Computed values

When a neutral vacant O site in a sheet of BrH3O (cell size N_atoms = 35) is calculated with HSE06, the theoretical widest gap near the Fermi level is 6.159 eV and the theoretical gap between filled and empty levels is 6.159 eV.

We ran r2SCAN0 on substitutional Pd (site 1 of 2) in ST12 Ge (sublattice concentration 1/48) and found that its theoretical widest gap near the Fermi level is 0.783 eV and its theoretical gap between filled and empty levels is 0.783 eV.

We ran HSE06 on In2AlAsSb2 (space group Pm) and found that its theoretical widest gap near the Fermi level is 0.495 eV and its theoretical gap between filled and empty levels is 0.495 eV.

When Sb on the Bi site in Bi2CaO4 (space group #12) (sublattice concentration 1/8) is calculated with evGW0@PBEsol, the theoretical widest gap near the Fermi level is 2.888 eV and the theoretical gap between filled and empty levels is 2.888 eV.

We ran vdW-DF on P on the Te site in AgInTe2 (space group #122) (sublattice concentration 1/16) and found that its theoretical widest gap near the Fermi level is 0.261 eV and its theoretical gap between filled and empty levels is 0.000 eV. Experiment gives undoped AgInTe2 (I-42d) a band gap of 1.03 eV.

We ran PBEsol on Fe on the Ca site (site 1 of 2) in Ca3O8V2 (space group #12) (sublattice concentration 1/12) (remark: doubtful: the cell's symmetry or starting geometry may have kept it from a lower structure) and found that its theoretical widest gap near the Fermi level is 1.259 eV and its theoretical gap between filled and empty levels is 0.157 eV. When undoped Ca3O8V2 (R3c) is measured, the band gap is 3.55 eV (powder, UV-vis diffuse reflectance).

When Lu on the La site in orthorhombic LaO3Y (25% Lu substitution) is calculated with r2SCAN, the theoretical widest gap near the Fermi level is 4.918 eV and the theoretical gap between filled and empty levels is 4.918 eV.

We ran HSE06 on a neutral Ga-on-In antisite defect (site 4 of 4) in Al3GaIn4N8 (space group #6) (cell size N_atoms = 32) and found that its theoretical widest gap near the Fermi level is 2.188 eV and its theoretical gap between filled and empty levels is 2.188 eV.

We ran r2SCAN+SOC on 2H-AlCuO2 and found that its theoretical widest gap near the Fermi level is 2.256 eV and its theoretical gap between filled and empty levels is 2.256 eV.

When Se on the O site (6-fold site) in CsNaO3Ti (space group #63) (sublattice concentration 1/24) is calculated with DD-r2SCANH, the theoretical widest gap near the Fermi level is 5.535 eV and the theoretical gap between filled and empty levels is 5.535 eV.

We ran HSE06 on Sb on the Si site in langasite-type Fe3NbO14Si2Sr3 (sublattice concentration 1/6) (remark: not the ground state) and found that its theoretical widest gap near the Fermi level is 2.911 eV, its theoretical gap between filled and empty levels is 0.157 eV, its net spin moment of the cell is 44 μB and its largest spin moment on one atom is 4.014 μB.

We ran HSE06 on K substituting for Sr (10-fold site) in Sr4OCl6 (space group P63mc) (1 in 16) and found that its theoretical widest gap near the Fermi level is 4.065 eV, its theoretical gap between filled and empty levels is 1.913 eV, its net spin moment of the cell is 1 μB and its largest spin moment on one atom is 0.904 μB.